DFT results

Calculations on KSbO (P21/m, No. 11) with vdW-DF3-opt2 yield a V/N of 24.1 Å3/atom. Calculations on Cs3CuO3 (P63/m, No. 176) with DFT-r2SCAN yield a V/N of 26.4 Å3/atom. Calculations on orthorhombic perovskite potassium calcium fluoride with DFT-r2SCAN yield a V/N of 16.6 Å3/atom. With DFT-r2SCAN, we obtain for YRuCuP2 (P4/nmm, No. 129) (ISPIN = 1) a V/N of 15.5 Å3/atom. Calculations on TiTaV2C4 (I4/mmm) with DFT-r2SCAN yield a V/N of 9.8 Å3/atom. Calculations on PbLu2TiO6 (P21/m) with DFT-r2SCAN yield a V/N of 13.9 Å3/atom. With DFT-r2SCAN, we obtain for MnCoIrSi (P42/mmc, No. 131) a V/N of 12.4 Å3/atom. Calculations on La3FeO5 (P63mc) with r2SCAN+U yield a V/N of 17.6 Å3/atom. Calculations on tribasic sodium phosphate (Na3PO4) (P-43m, No. 215) with DFT-r2SCAN yield a V/N of 13.4 Å3/atom. With DFT-r2SCAN, we obtain for Mg5Tl2 (Ibam, No. 72) a V/N of 22.9 Å3/atom. Calculations on yttrium(III) bromide (YBr3) (P63/mmc, No. 194) with r2SCAN+D4 yield a V/N of 72.3 Å3/atom. With r2SCAN+U, we obtain for Ni2F7 (Cm, No. 8) a V/N of 12.3 Å3/atom. Calculations on C3H4O2Se (P-1, No. 2) with r2SCAN+rVV10 yield a V/N of 11.2 Å3/atom. With DFT-r2SCAN, we obtain for Sr2HfZrO6 (C2/m, No. 12) a V/N of 13.8 Å3/atom. Calculations on rubidium hexafluorohafnate (Rb2HfF6) (R-3, No. 148) with PBE0 yield a V/N of 29.7 Å3/atom. Measurements on Rb2HfF6 (P-3m1) find a volume of 17.43 Å³/atom (diffraction). Calculations on FeSb2Se4 (C2/m, No. 12) with r2SCAN+rVV10 yield a V/N of 25.4 Å3/atom.